Simulation summary

Formula & Space group & System & Theory & Remark & Result & experiment \\
\hline
HfVO4 & Pc & - & SevenNet-0 (machine-learned potential) & - & volume per atom 11.0 Å3/atom & - \\
monoclinic ScYSi2O7 & C2, #5 & uniaxial strain ∥ [100]: -1% & DFT-PBEsol & - & static k value 10.0 & - \\
MoSe2 & - & sheet & DFT-HSE06 & - & EA 3.59 eV & - \\
1T-ZrSe2 & P-3m1 & - & PBE+D3(BJ) & - & formation energy per atom -1.34 eV atom⁻¹ & - \\
Ge2Sb2S5 & Cm & -2% biaxial strain in the (001) plane & DFT-PBEsol & - & volume per atom 21.7 Å3/atom & - \\
rhombohedral ZnCa4O5 & R-3m, #166 & - & SevenNet-l3i5 (machine-learned potential) & - & elastic stiffness coefficient c44 49.65 GPa; νH 0.338; longitudinal sound velocity vl (polycrystalline) 6.553 km s⁻¹; isotropic aggregate VS 3.240 km s⁻¹; elastic Debye temperature θD 457.2 K & - \\
orthorhombic Sn2Zn3Cu & Pmm2, #25 & under biaxial strain of +1% in the (100) plane & SevenNet-0 (machine-learned potential) & - & ΔE vs. the undeformed cell 0.498 meV atom⁻¹; half-trace of the in-plane stress tensor (compression negative) 0.417 GPa & - \\
cubic SnAu2Ag & F-43m, #216 & in the AgPd2Sn lattice & DFT-PBE & - & DOS within ~0.2 eV of EF 0.244 states/eV per atom; average electron speed at the Fermi level 10.08 10⁵ m/s & - \\
V2MnCoBi2 & R3m & - & MACE-MPA-0 (machine-learned potential) & - & volume per atom 17.8 Å3/atom & - \\
orthorhombic SnZrPb2O6 & Amm2, #38 & - & DFT-PBE & doubtful: it includes the strain energy of another functional's geometry & formation energy per atom -1.93 eV atom⁻¹ & - \\
tetragonal ZrHfMg2O6 & P4/mmm, #123 & - & MACE-MPA-0 (machine-learned potential) & - & formation energy per atom -2.67 eV atom⁻¹ & - \\
trigonal Sc2AlLaO6 & P3m1, #156 & - & DFT-PBEsol & - & average electron effective mass 1.88 m_0 & - \\
PdHgPb4 & I422 & - & PET-OMat-S (machine-learned potential) & - & modulus of rigidity (Hill average) 12.31 GPa; Young's modulus (Voigt–Reuss–Hill average) 33.97 GPa; elastic stiffness coefficient c11 71.80 GPa; elastic stiffness coefficient c12 48.29 GPa; elastic stiffness coefficient c13 22.96 GPa; elastic stiffness coefficient c33 90.17 GPa & - \\
rhombohedral Sn2ZnMgO6 & R3, #146 & under biaxial strain of -1.2% in the (0001) plane & DFT-PBEsol & - & volume per atom 11.2 Å3/atom & - \\
Sr2Mn2O5 & Pbam & spins alternating (100) planes & DFT-r2SCAN & - & maximum site-projected spin moment 3.441 μB & Sr2Mn2O5 (Pbam): ordered moment = 3.44 μB (for Mn, 20 K, neutron powder diffraction) \\
In2Si2O7 & C2/m & +2.25% biaxial strain in the (100) plane, other dimensions held & HSE06@PBE & - & computed band gap Eg 4.02 eV & - \\
orthorhombic Sn3SiC4 & Amm2, #38 & Ima2 ordering & DFT-PBEsol & doubtful: it includes the strain energy of another functional's geometry & total energy with respect to the P-43m-ordered phase 33.23 meV atom⁻¹ & - \\
hexagonal boron nitride & P63/mmc, #194 & - & GFN1-xTB (tight binding) & without LO-TO splitting & highest optical phonon frequency at Γ 1255 cm^-1 & highest zone-centre phonon = 1365 cm⁻¹ (hexagonal layered (h-BN), powder, Raman spectroscopy) \\
rhodochrosite (manganese(II) carbonate) & R-3c, #167 & - & DFT-r2SCAN & not the ground state & unit-cell parameter a 4.781 angstrom; c-axis length 15.54 angstrom; density 3.723 g/cm^3; mean NN distance 1.471 angstrom & a = 4.777, c = 15.664 Å (calcite type (rhodochrosite), 299 K, X-ray diffraction), density = 3.7 g/cm³ (rhombohedral, single crystal) \\
aluminum nitride & - & - & PET-MAD-S 1.6 (machine-learned potential) & without LO-TO splitting & highest optical phonon frequency at Γ 732 cm^-1 & AlN (F-43m): highest zone-centre phonon = 646 cm⁻¹ (film, infrared spectroscopic ellipsometry) \\
hexagonal gallium(III) phosphide & - & under biaxial strain of -1.5% in the (0001) plane & PET-MAD-S 1.6 (machine-learned potential) & - & ΔE vs. the undeformed cell 5.656 meV atom⁻¹; half-trace of the in-plane stress tensor (compression negative) -3.069 GPa & - \\
hexagonal Ge3Si & P63mc, #186 & - & Tersoff (force field) & without LO-TO splitting & highest optical phonon frequency at Γ 427 cm^-1 & - \\
rhombohedral AlGa2In2P5 & R3m, #160 & - & DFT-PBEsol & - & unit-cell parameter a 3.973 angstrom; c-axis length 48.78 angstrom; density 4.116 g/cm^3; mean NN distance 2.391 angstrom & - \\
Ga6Al2P7As & P3m1 & +2.25% biaxial strain in the (0001) plane & WC & - & harmonic mean of the directional hole effective masses 0.296 m_0 & - \\